DFT results

AgSn2Se3 (Immm), (001) biaxial strain, ε = -1% | r2SCAN | mean density of states in a window of roughly ±0.2 eV centred on EF: 0.328 states/eV per atom | E_strain: 1.506 meV per atom | average in-plane stress (tensile positive): -0.991 GPa
B2 ScAg (Pm-3m) | LDA | mean density of states in a window of roughly ±0.2 eV centred on EF: 0.863 states/eV per atom | average Fermi velocity: 4.330 10⁵ m/s
Pd3Ag2Cu2 (C2/m) | PBEsol | mean density of states in a window of roughly ±0.2 eV centred on EF: 0.369 states/eV per atom | G_VRH: 48.76 GPa | E_Hill: 133.2 GPa | Poisson's ratio (Hill): 0.366 | longitudinal sound velocity vl (polycrystalline): 4.571 km/s | polycrystalline transverse sound velocity: 2.104 km/s
TiWN (P4/nmm) | AM05 | mean density of states in a window of roughly ±0.2 eV centred on EF: 0.636 states/eV per atom
NpRu2Si2 (I4/mmm) | LDA | mean density of states in a window of roughly ±0.2 eV centred on EF: 2.287 states/eV per atom | spin polarisation in the vicinity of the Fermi level: 75.15 % | maximum atom-resolved spin moment: 3.278 μB; vs lab value: ordered moment 1.5 μB (for Np)
ThFe2Si2 (I4/mmm) | PBEsol | mean density of states in a window of roughly ±0.2 eV centred on EF: 0.637 states/eV per atom | G_VRH: 93.10 GPa | E_Hill: 235.8 GPa | c11: 283.5 GPa | c12: 146.0 GPa | c13: 106.5 GPa
SbBSe (R-3m) | HSE06 | mean density of states in a window of roughly ±0.2 eV centred on EF: 0.101 states/eV per atom
UCoGa5 (P4/mmm), ε_biax = +1.5% in the (001) plane, all other strains zero | TM | mean density of states in a window of roughly ±0.2 eV centred on EF: 0.537 states/eV per atom
Sr2Ru4CuSb3 (P-4m2) | r2SCAN | mean density of states in a window of roughly ±0.2 eV centred on EF: 0.679 states/eV per atom
rock-salt HgO (Fm-3m), at 8 GPa | MS2 | mean density of states in a window of roughly ±0.2 eV centred on EF: 0.366 states/eV per atom | average Fermi velocity: 3.329 10⁵ m/s
delta′-dititanium nitride, uniaxial strain ε = -1.2% along [001] | r2SCAN | mean density of states in a window of roughly ±0.2 eV centred on EF: 0.443 states/eV per atom | E_strain: 1.719 meV per atom | uniaxial stress σ (positive in tension): -3.336 GPa
Ta5Mn3 (P4/mmm), uniaxial strain ε = +1.5% along [001] | TM | mean density of states in a window of roughly ±0.2 eV centred on EF: 0.343 states/eV per atom
Au3Mg (I4/mmm) | PBEsol | mean density of states in a window of roughly ±0.2 eV centred on EF: 0.299 states/eV per atom | average Fermi velocity: 11.19 10⁵ m/s | G_VRH: 34.71 GPa | E_Hill: 95.91 GPa | c11: 163.7 GPa | c12: 113.3 GPa
Mo3Cr5 (P4/mmm) | r2SCAN | mean density of states in a window of roughly ±0.2 eV centred on EF: 0.601 states/eV per atom
Ge2SiC (R-3m), pressure: 1.5 GPa | r²SCAN+rVV10 | mean density of states in a window of roughly ±0.2 eV centred on EF: 0.193 states/eV per atom
beta-molybdenum digermanide (I4/mmm), (100) biaxial strain, ε = -1.2% | r2SCAN | mean density of states in a window of roughly ±0.2 eV centred on EF: 0.140 states/eV per atom | E_strain: 5.748 meV per atom | average in-plane stress (tensile positive): -5.003 GPa
HfNi2Si2 (I4/mmm), uniaxial strain ε = +1.5% along [100] | PBEsol | mean density of states in a window of roughly ±0.2 eV centred on EF: 0.506 states/eV per atom | E_strain: 1.550 meV per atom | uniaxial stress σ (positive in tension): 2.655 GPa
Ti2NiSi2 (P4/mbm), in the Ti2IrSi2 lattice | optB88-vdW | mean density of states in a window of roughly ±0.2 eV centred on EF: 0.629 states/eV per atom
Cu6CoNi (P-6m2) | LDA (VWN) | mean density of states in a window of roughly ±0.2 eV centred on EF: 0.604 states/eV per atom | maximum atom-resolved spin moment: 1.563 μB
W2CoAl3 (R-3m), (0001) biaxial strain, ε = +3% | HSE06 | mean density of states in a window of roughly ±0.2 eV centred on EF: 0.155 states/eV per atom
Co2AgCu2In (P3m1) | r2SCAN | mean density of states in a window of roughly ±0.2 eV centred on EF: 0.795 states/eV per atom | spin polarisation in the vicinity of the Fermi level: -59.37 % | maximum atom-resolved spin moment: 1.608 μB
FePt4Zn (P4/mmm), (001) biaxial strain, ε = -4.5% | r2SCAN | mean density of states in a window of roughly ±0.2 eV centred on EF: 0.469 states/eV per atom | spin polarisation in the vicinity of the Fermi level: -22.93 % | maximum atom-resolved spin moment: 3.276 μB | orbital part of the moment on the most strongly magnetic element: 0.048 μB | E_strain: 61.03 meV per atom | average in-plane stress (tensile positive): -16.93 GPa
RuCu4Al5 (C2/m) | SCAN+rVV10 | mean density of states in a window of roughly ±0.2 eV centred on EF: 0.336 states/eV per atom
Mn2IrRh2PtAl2 (P-4m2) | LDA | mean density of states in a window of roughly ±0.2 eV centred on EF: 0.326 states/eV per atom | spin polarisation in the vicinity of the Fermi level: 41.49 % | maximum atom-resolved spin moment: 3.630 μB
Ta3TeSe5 (Cm) | r2SCAN (remark: doubtful) | mean density of states in a window of roughly ±0.2 eV centred on EF: 0.396 states/eV per atom
RhPd3 (Pmmm) | PBEsol (remark: doubtful) | mean density of states in a window of roughly ±0.2 eV centred on EF: 1.897 states/eV per atom | maximum atom-resolved spin moment: 0.368 μB
YGe (P63/mmc), started as wurtzite | vdW-DF3-opt1 | mean density of states in a window of roughly ±0.2 eV centred on EF: 1.235 states/eV per atom | average Fermi velocity: 2.723 10⁵ m/s | energy relative to the Cmcm phase: 619.8 meV per atom
FeCo2Pt4Ni (P2/m) | r2SCAN | mean density of states in a window of roughly ±0.2 eV centred on EF: 0.760 states/eV per atom | spin polarisation in the vicinity of the Fermi level: -61.81 % | maximum atom-resolved spin moment: 3.251 μB
Ag2In2GaSn3 (C222), (100) biaxial strain, ε = +1% | v2-sregTM (remark: doubtful) | mean density of states in a window of roughly ±0.2 eV centred on EF: 0.345 states/eV per atom
cubic nickel oxide, (001) biaxial strain, ε = -0.8% | LDA (remark: not the ground state) | mean density of states in a window of roughly ±0.2 eV centred on EF: 0.889 states/eV per atom | average Fermi velocity: 4.262 10⁵ m/s | maximum atom-resolved spin moment: 0.000 μB; vs lab value: unstrained NiO (Fm-3m): ordered moment 2 μB (for Ni, bulk)
Ni2Co3Ru5 (Amm2), ordered, space group Amm2, 30% unlike pairs | OFR2 | mean density of states in a window of roughly ±0.2 eV centred on EF: 1.174 states/eV per atom | spin polarisation in the vicinity of the Fermi level: -25.65 % | maximum atom-resolved spin moment: 1.710 μB
Mn5Fe (Cm), -0.8% biaxial strain in the (100) plane | HSEsol | mean density of states in a window of roughly ±0.2 eV centred on EF: 0.809 states/eV per atom